## L12 ScGa3
PBE results
a-axis lattice constant: 4.122 Å
mass density: 6.027 g cm⁻³
mean nearest-neighbor separation: 2.914 Å
experimental value: a = 4.092 Å (cubic AuCu3-type, powder X-ray diffraction)

## SrFe4O7 [C2/c]
PBE+U results
a-axis lattice constant: 13.95 Å
cell parameter along the b axis: 9.479 Å
c-axis lattice parameter: 5.833 Å
cell angle beta (conventional cell): 106.6 degrees

## Hf3Ti6Os4Co [P6_3/mmc, no. 194]
PBE results
a-axis lattice constant: 8.189 Å
c-axis lattice parameter: 8.277 Å

## MgZnO2 [P3m1, no. 156]
LDA results
a-axis lattice constant: 3.227 Å
c-axis lattice parameter: 15.26 Å
mass density: 4.405 g cm⁻³
mean nearest-neighbor separation: 1.951 Å
shortest Zn–neighbor distance in the first coordination shell: 1.953 Å
maximum distance from Zn to its first-shell neighbors: 1.969 Å

## ThCr2Si2-type YIr2Si2
LDA results
a-axis lattice constant: 4.013 Å
c-axis lattice parameter: 9.839 Å
mass density: 11.10 g cm⁻³
mean nearest-neighbor separation: 2.515 Å
shortest Si–neighbor distance in the first coordination shell: 2.374 Å
maximum distance from Si to its first-shell neighbors: 2.384 Å
experimental value: a = 4.048 Å (ThCr2Si2-type (low-temperature polymorph), 300 K, powder XRD)

## TiNiGe2Si2 [C2], at 10 GPa
PBEsol results
a-axis lattice constant: 4.683 Å
cell parameter along the b axis: 7.844 Å
c-axis lattice parameter: 4.878 Å
mass density: 6.476 g cm⁻³
mean nearest-neighbor separation: 2.522 Å
shortest Ti–neighbor distance in the first coordination shell: 2.510 Å

## FeVN2Cl2 [P-6m2], +2% uniaxial strain along [1-100]
rev-vdW-DF2 results
a-axis lattice constant: 3.214 Å
c-axis lattice parameter: 10.50 Å
mass density: 3.688 g cm⁻³
mean nearest-neighbor separation: 2.043 Å
shortest Fe–neighbor distance in the first coordination shell: 2.416 Å
maximum distance from Fe to its first-shell neighbors: 2.428 Å

## YInAlN3 [Imm2, no. 44], P = 16 GPa
r2SCAN results
a-axis lattice constant: 3.120 Å
cell parameter along the b axis: 4.556 Å
c-axis lattice parameter: 9.399 Å
mass density: 6.778 g cm⁻³
mean nearest-neighbor separation: 2.133 Å
shortest N–neighbor distance in the first coordination shell: 2.061 Å

## D03-ordered triiron aluminide, P = 12 GPa
PBEsol results
a-axis lattice constant: 5.560 Å
mass density: 7.519 g cm⁻³
mean nearest-neighbor separation: 2.407 Å
⟨d⟩ from the Fe site to its 8 NNs: 2.407 Å
experimental value: Fe3Al (cF16, Fm-3m) at ambient pressure: a = 5.79 Å; Fe3Al (Fm-3m) at ambient pressure: density 6.7 g/cm³

## MnFePd3Ni3 [P4mm, no. 99]
PBE results
a-axis lattice constant: 3.777 Å
c-axis lattice parameter: 7.358 Å
mass density: 9.587 g cm⁻³
mean nearest-neighbor separation: 2.575 Å

## Mg2CdZnO4 [P3m1, no. 156], P3m1 ordering, 20% unlike pairs
r2SCAN results
a-axis lattice constant: 3.326 Å
c-axis lattice parameter: 10.78 Å
mass density: 4.671 g cm⁻³
mean nearest-neighbor separation: 1.991 Å

## Ni3Cu3Sn2 [R-3m, no. 166]
PBE results
a-axis lattice constant: 4.249 Å
c-axis lattice parameter: 21.09 Å
mass density: 9.128 g cm⁻³
mean nearest-neighbor separation: 2.590 Å